Computed values

crystal, symmetry, system, experiment, functional, remark, result
ThWB4 (010), Cmmm, 14.4 Å thick, -, PET-OMat-S (machine-learned potential), -, surface energy 2.04 J m-2
Al4P3As, Amm2, "neutral P-on-As antisite, under -1.2% of biaxial strain in the (001) plane, 32-atom cell, from the pure elements", -, DFT (LDA), -, E_f -0.35 eV
MgHgSeTe (11-20), P3m1, 6.7 Å thick, -, revTPSS, -, electron affinity (EA) 3.98 eV
MgZn3O4, Cm, -, -, DFT-PBEsol, -, lattice parameter a 11.79 angstrom; b-axis length 3.250 angstrom; cell parameter along the c axis 5.601 angstrom
Pd4Se7S, R3, -, -, PET-OMat-S (machine-learned potential), -, bulk modulus K 79 GPa
KNaGeF6, F-43m, "O-for-F substitution, 4.17% O-doped", -, HSE06@PBE, -, calculated gap between the highest occupied and lowest unoccupied levels 3.874 eV; total magnetization of the cell 1 μ_B; maximum local spin moment 0.523 μ_B
Fe3NiB2 (110), Fmm2, 5.3 Å thick, -, DFT (LDA), -, magnetic moment 0.93 μ_B/atom
Ga4AlSb5, R3m, -, -, PET-OMAD-S+D3(BJ) (machine-learned potential), -, ΔEf -0.06 eV atom⁻¹
ilmenite-type potassium metaantimonate (11-20), -, 8.1 Å thick, -, DFT-PBE, -, valence band maximum below the vacuum level 6.07 eV
W2MoGe2Si4 (100), Fmm2, 6.9 Å thick, -, r²SCAN+SOC, -, DOS within ~0.2 eV of EF 0.641 states/eV per atom
Ga4Se3S, P3m1, "Zn-for-Ga substitution (site 4 of 4), biaxial ε∥ = +2% on (0001), doping level 1/16", -, vdW-DF-cx, "doubtful: the moment doesn't fit the electron count, so bands are partly filled on this k-mesh", total magnetization of the cell 0.517 μ_B; maximum local spin moment 0.042 μ_B
MgCdSe2, P3m1, "neutral Mg vacancy, 36-atom cell", -, DFT-HSE06, doubtful, total magnetization of the cell 2 μ_B
InAlSb2 (11-20), P3m1, 4.5 Å thick, -, HSE06@PBE, -, valence band maximum below the vacuum level 5.48 eV
W2Mo5, R-3m, "(0001) surface, 12.7 Å film", -, DFT-PBEsol, -, average distance from each atom to its closest neighbor 2.604 angstrom; extent of the slab's atomic coordinates along the surface normal 11.24 angstrom; minimum interatomic distance 2.460 angstrom
bcc gold (110), -, 11.5 Å thick, -, DFT-r2SCAN, -, DOS within ~0.2 eV of EF 0.287 states/eV per atom
wurtzite gallium arsenide, -, -, "GaAs (phase not stated): band gap = 1.4 eV (n+ layer, rounded value)", DFT-HSE06, -, calculated band-gap energy 1.28 eV
Zn2STe, P3m1, -, -, PET-MAD-S 1.6 (machine-learned potential), -, stiffness matrix element C44 23.66 GPa
α-Al2O3, R-3c, "(10-11) surface, 4.0 Å film", bulk Al2O3 (R-3c): band gap = 8.8 eV, r²SCAN+D3(BJ), -, calculated smallest direct gap 4.330 eV
ZrGeO4, I41/a, "(001) surface, 5.3 Å film", -, PBE0@PBE, -, electron affinity (EA) 3.02 eV
Cu2AlGaO4, P-3m1, "Hg substituting for Cu, 1 in 8", -, SevenNet-0 (machine-learned potential), -, ΔE_sub 1.21 eV
LiTi3S6, P-3m1, "neutral Li vacancy, 40-atom cell", -, PBE+D3(BJ), -, average outward displacement of the defect's nearest neighbors -0.004 angstrom; maximum displacement of a host atom from its unrelaxed position 0.040 angstrom
SnSb2Te4, R-3m, "two-dimensional crystal, 2 layers thick", -, rev-vdW-DF2, -, energy of cleavage 0.36 J m-2
bismuth telluride, R-3m, "two-dimensional crystal, 2 layers thick", bulk Bi2Te3 (R-3m): smallest direct gap = 0.18 eV, PBE0@PBE, -, calculated smallest direct gap 1.346 eV
GeSiO4, C2221, "(110) surface, 10.2 Å film", -, DFT (LDA), -, electron affinity (EA) 4.90 eV
Ta2WTiSi4, Pmm2, "neutral Ta-site vacancy (next to 6 Si, 2 Ta and 4 W), pure-element reservoirs, 32-atom supercell", -, r²SCAN+rVV10, doubtful: it includes the strain energy of another functional's geometry, E_f 2.33 eV
ZrMoTe8 (100), P422, 12.9 Å thick, -, DFT-PBEsol, -, calculated band-gap energy 0.00 eV
GeSi5, P2/m, "N-for-Ge substitution, 1-in-4 replacement", -, DFT-PBE, doubtful, total magnetization of the cell 0.109 μ_B; maximum local spin moment 0.015 μ_B
GaAlPSb, R3m, "neutral Al-site vacancy, -2.25% biaxial strain in the (0001) plane of the ordered structure, 28-atom supercell, referenced to the pure elements", -, AM05, doubtful: it includes the strain energy of another functional's geometry, E_f 0.73 eV
Mg3ZnIn2, P-62m, -, -, DFT-PBE, -, bulk modulus K 40 GPa
InGa3Al2As6, Pm, -, -, DFT-PBEsol, -, volume 23.8 Å3/atom
CdZnSSe, P3m1, "In-for-Cd substitution (site 1 of 3), 1-in-9 replacement", -, DFT (LDA), -, lattice parameter a 3.996 angstrom; mean dopant–neighbour distance over the 4 closest atoms 2.556 angstrom; per-atom volume change ΔV/V0 1.126 %
TiTaGeSi3, C2, -, -, MACE-MPA-0 (machine-learned potential), -, volume 14.8 Å3/atom